DFT results

Formula; Space group; Case; Method; Remark; Result; expt.
chalcopyrite CdSnAs2; I-42d; -; DFT-HSE06; -; calculated band gap 0.2 eV; band gap 0.26 eV
Hf2Nb2CN3; P-3m1; -; DFT-PBEsol; -; calculated band gap 0.0 eV; -
NbMo; Cmmm; -; r2SCAN-L; -; volume 17 Å³/atom; -
La3As2Bi; P-3m1; -; DFT-HSE06; -; lowest optical phonon at the zone centre (negative if imaginary) 69.34 cm⁻¹; -
Zr2WTaC4; P2/m; lattice parameters set to TaWV2C4 values; DFT-r2SCAN; -; "electron-phonon coupling constant λ 0.524; electrons' mean free path at 300 K 7.454 nm"; -
Ru3Ta2La; P4/mmm; -; optB88-vdW; -; calculated band gap 0.0 eV; -
VK2Cl3F; Immm; -; DFT-PBEsol; not the ground state; volume 23 Å³/atom; -
Ta2La4Na2S11O; P1; under an applied pressure of 6 GPa; DFT-r2SCAN; -; volume 21 Å³/atom; -
Al; -; -; DFT-r2SCAN; -; "density of states within about 0.2 eV of the Fermi level 0.351 states/eV per atom; mean Fermi velocity 15.38 10⁵ m/s; Drude plasma energy (mean over directions) 12.34 eV; resistivity times mean free path, ρλ (mean over directions) 5.358 10⁻¹⁶ Ω m²"; plasma energy 14.76 eV (Drude fit to measurements, epsilon infinity taken as 1), product of resistivity and mean free path 7.6 10⁻¹⁶ Ω m² (single crystal, by Fuchs' model, residual resistivity against thickness)
Ru2Ni; P-3m1; +1.6% biaxial strain in the (0001) plane; TM; -; volume 13 Å³/atom; -
HfLiRbF6; P312; -; SCAN+rVV10; -; electron effective mass 0.62 m_e; -
Ti3Nb2Co; P4/mmm; -; LDA (VWN); -; density of states within about 0.4 eV of the Fermi level 1.251 states/eV per atom; -
rutile WO2; P42/mnm; +1% biaxial strain in the (100) plane; DFT-HSE06; -; density of states within about 0.2 eV of the Fermi level 0.230 states/eV per atom; -
ordered AlAs0.25P0.75; Pmm2; -; DFT-PBEsol; doubtful; hole mass (harmonic mean over directions) 0.332 m_e; -
CdZn2Sc3; P4/mmm; -; DFT (LDA); -; density of states within about 0.2 eV of the Fermi level 1.030 states/eV per atom; -
B2PAs; P-4m2; -3.6% [100] uniaxial strain, lateral dimensions fixed; DFT (LDA); -; calculated smallest direct gap 0.847 eV; -